Simulation summary

At the DFT (PBE) level, CdS$_2$Zn (Ima2) (biaxially strained by -4.5% in the (100) plane, cell otherwise fixed) shows a mean electron mass of 0.16 electron masses.
At the EAM (force field) level, Fe2CoNi (R3m) shows an elastic constant C44 of 40.55 GPa.
At the DFT (r2SCAN) level, CoAl (Pm-3m) (on the lattice of IrAl) shows a net moment of 0.23 μB per atom.
According to DFT (PBE), InBi (indium bismuthide) (P4/nmm) (remark: doubtful: the k-mesh, or the interpolation on it, may be too coarse) has a mean Fermi velocity of 6.189 10⁵ m/s.
According to DFT-LDA, C$_8$PbSi$_7$ (P3m1) (at a pressure of 5 GPa) (remark: doubtful: so small a gap may close between the k-points) has a calculated band gap of 0.05 eV.
At the vdW-DF level, IrRu (R$\bar{3}$m) shows a density of states within about 0.2 eV of the Fermi level of 1.019 states/eV per atom and a mean Fermi velocity of 6.489 10⁵ m/s.
At the DFT (PBEsol) level, antifluorite dirhodium phosphide shows a density of states within about 0.2 eV of the Fermi level of 0.318 states/eV per atom, a mean Fermi velocity of 8.571 10⁵ m/s, a shear modulus (Hill average) of 91.45 GPa, a Young's modulus (Hill average) of 244.3 GPa, an elastic constant C11 of 505.8 GPa and an elastic constant C12 of 118.9 GPa.
At the DFT (PBE) level, Al5PAs3Sb (Imm2) (+2.4% biaxial strain in the (001) plane) shows a lattice constant a of 4.191 Å, a lattice constant b of 4.192 Å, a lattice constant c of 28.20 Å, a density of 3.435 g/cm³, a mean distance to the nearest neighbour of 2.508 Å and a shortest distance from P to its first shell of neighbours of 2.452 Å.
At the PET-OMAD-S (machine-learned potential) level, Ag$_2$Br$_6$Sn (Fm$\bar{3}$m) shows a lowest optical phonon at the zone centre (negative if imaginary) of -88.33 cm⁻¹.
At the MS2 level, rutile-type silica shows a calculated smallest direct gap of 6.055 eV. In the lab, it shows an optical gap of 8.75 eV (single crystal, 290 K, optical absorption threshold).
According to DFT (r2SCAN), a two-dimensional crystal of GaHgSSe has a density of states within about 0.2 eV of the Fermi level of 0.356 states/eV per atom.
At the HSE06@PBE level, CdCl$_2$ (cadmium chloride) (R$\bar{3}$m) ((0001) biaxial strain, ε = +3%) shows a calculated band gap of 4.47 eV. Experimentally, unstrained CdCl2 (R-3m) has a band gap of 6.4 eV (single crystal, near-normal-incidence reflectance).